Calculated properties

Q: What does r²SCAN+D3(BJ) give for TaNb3S8 (space group Imm2) (at 4.5 GPa)?
A: The unit cell dimension a is 3.283 angstrom, the cell length b is 22.68 angstrom, the lattice parameter c is 5.699 angstrom, the crystallographic density D<sub>x</sub> is 5.603 g cm⁻³, the ⟨d<sub>NN</sub>⟩ is 2.446 angstrom and the shortest S–X distance (X in the first shell) is 2.430 angstrom.

Q: What does HSE06+D3 give for C<sub>4</sub>H<sub>8</sub>N<sub>2</sub>O<sub>4</sub> (space group C2/m, #12) (8 GPa)?
A: The unit cell dimension a is 8.162 angstrom, the cell length b is 10.22 angstrom, the lattice parameter c is 3.406 angstrom, the crystallographic density D<sub>x</sub> is 1.833 g cm⁻³, the ⟨d<sub>NN</sub>⟩ is 1.118 angstrom and the shortest N–X distance (X in the first shell) is 1.023 angstrom.
Experiment gives C4H8N2O4 (C2/m) a = 8.205, b = 10.506, c = 4.146 Å (X-ray diffraction, on the paper's own axes).

Task: estimate the DFT (PBEsol) result for Ca<sub>4</sub>Ni<sub>4</sub>AlCd (space group Pmmm, #47).
Answer: average volume per atom 19.6 Å³ per atom

Q: What does rev-vdW-DF2 give for Pd<sub>3</sub>Se<sub>2</sub> (space group R32, #155)?
A: The single-crystal elastic constant C33 is 146.4 GPa, the single-crystal elastic constant C44 is 28.98 GPa, the VRH Poisson's ratio is 0.359, the longitudinal sound speed in the polycrystalline material is 4.045 km s⁻¹, the polycrystalline transverse sound velocity is 1.895 km s⁻¹ and the θ<sub>D</sub> from the mean sound velocity is 237.2 K.

Q: What does DFT (LDA) give for C<sub>10</sub>H<sub>8</sub>Br<sub>2</sub>Cl<sub>2</sub>N<sub>2</sub>Pt (space group P-1, #2) (1 GPa)?
A: The calculated VBM–CBM gap is 1.76 eV.

Task: estimate the DFT (r2SCAN) result for CaAu<sub>4</sub>As<sub>2</sub> (space group R-3m, #166) (at the lattice parameters of CaAu<sub>4</sub>Sb<sub>2</sub>).
Answer: ⟨d<sub>NN</sub>⟩ 2.695 angstrom and avg. NN distance at the As site (4 neighbors) 2.665 angstrom

Task: estimate the DFT (PBEsol) result for Mn<sub>2</sub>Au<sub>3</sub>Al (space group P4mm, #99).
Answer: net spin moment 1.34 μB per atom

Task: estimate the rMS-RPBEl result for Ce2FeNiN (space group P4/mmm).
Answer: formation enthalpy -0.41 eV atom⁻¹